First-principles data

At the HSE06@PBE level, AlBN2 (Cm) shows a calculated direct band gap of 4.158 eV.
According to optB88-vdW, VZrC2 (No. 166) has an average DOS within approximately ±0.4 eV of the Fermi level of 0.430 states/eV per atom.
According to PBE+D3(BJ), a neutral H interstitial defect in Sn2S2SeTe (No. 156) (36-atom cell, from the pure elements) has a formation enthalpy of 0.35 eV.
At the DFT-PBEsol level, a neutral O interstitial defect in Al2CTe (No. 160) (64-atom cell, from the pure elements) shows a formation enthalpy of -2.59 eV.
At the DFT-PBE level, the (010) surface of TiMo2 (P21/m) (8.8 Å film) (remark: doubtful: it includes the strain energy of another functional's geometry) shows an E_surf of 2.56 J m⁻².
According to DFT-PBE, Fe substituting for Ti in Li2TiF6 (P42/mnm) (1 in 4) has a calculated width of the largest electronic gap close to EF of 1.233 eV and a calculated highest occupied to lowest unoccupied eigenvalue gap of 0.205 eV.
According to PET-OMAD-S (machine-learned potential), the (11-20) surface of Sn2SiGe3 (P3m1) (4.2 Å film, hydrogen-capped) has a surface energy γ relative to the bulk crystal and gas-phase H2 of 0.294 J m⁻².
At the DFT-PBE level, ordered Al0.25In0.75 (No. 221) shows a volume of 25.3 A^3/atom.
Measurements on NbYO4 (C2/c) find an optical gap of 4.4 eV (at an unstated temperature, from Tauc plots of transmittance, on a single crystal). According to HSE06@PBE, NbYO4 (No. 13) has a calculated width of the largest electronic gap close to EF of 5.396 eV and a calculated highest occupied to lowest unoccupied eigenvalue gap of 5.396 eV.
At the r²SCAN+rVV10 level, a sheet of Mo2SSe3 (Pmn21) (1 layer) (remark: doubtful: it includes the strain energy of another functional's geometry) shows a ΔEf of -0.76 eV atom⁻¹.
According to DFT-PBE, a neutral Hg vacancy (site 3 of 3) in Cd3Hg3Se2Te4 (P3m1) (36-atom cell) has an average outward movement of the atoms coordinating the defect site of -0.292 angstrom and a largest host-atom relaxation distance of 0.310 angstrom.
At the DFT-PBEsol level, Al4ZnMgS8 (No. 216) shows a relative permittivity εr (electronic contribution, averaged over directions) of 6.109, a static refractive index n(0) averaged over directions of 2.472 and an extraordinary minus ordinary refractive index of 0.000.